Calculated properties

rhombohedral indium oxide
functional: HSE06 hybrid DFT
calculated minimum vertical gap between the valence and conduction bands: 2.78 eV
density: 7.27 g/cm³
decomposition energy ΔEd (compound minus competing phases): 26 meV atom⁻¹
observed: density = 7.31 g/cm³ (rhombohedral); In2O3 (cubic, Ia-3): band gap = 2.8 eV (direct)

intermetallic EuLu₂ZnAl₂ (I4/mmm, no. 139)
functional: r2SCAN meta-GGA
volume per atom: 23 Å^3/atom

strontium manganese phosphide Sr₂MnP₂ (Ibam, no. 72)
functional: DFT (PBE)
maximum local magnetic moment: 3.33 μB
net magnetization: 0.00 T
FM stabilisation energy against the most favourable competing order: -430 meV per magnetic atom

intermetallic Sc₅Ga₃ (C2/m, no. 12)
functional: r2SCAN meta-GGA
formation energy from the elements: -0.6 eV/atom
observed: Sc5Ga3 (P63/mcm): formation enthalpy = -475.2 kJ/mol (powder, 298 K, direct synthesis calorimetry)

cesium molybdenum selenide Cs₂MoSe₄ (I4₁/a, no. 88)
functional: HSE06 hybrid DFT
calculated minimum vertical gap between the valence and conduction bands: 2.44 eV

Fe3(PO4)2F2 (C2)
functional: a study of an altermagnet's splitting in HSE06 (with r2SCAN+U's k-mesh correction)
remark: from a coarse k-mesh
HSE06 mean altermagnetic band splitting: 0.095 eV

lithium praseodymium sulfide LiPrS₂ (I4₁/amd, no. 141)
functional: HSE06 hybrid DFT
remark: 4f levels left out
calculated band-gap energy: 2.7 eV

Li4CuZnO4 (Pmm2)
functional: r2SCAN meta-GGA
FM stabilisation energy against the most favourable competing order: -2.4 meV per magnetic atom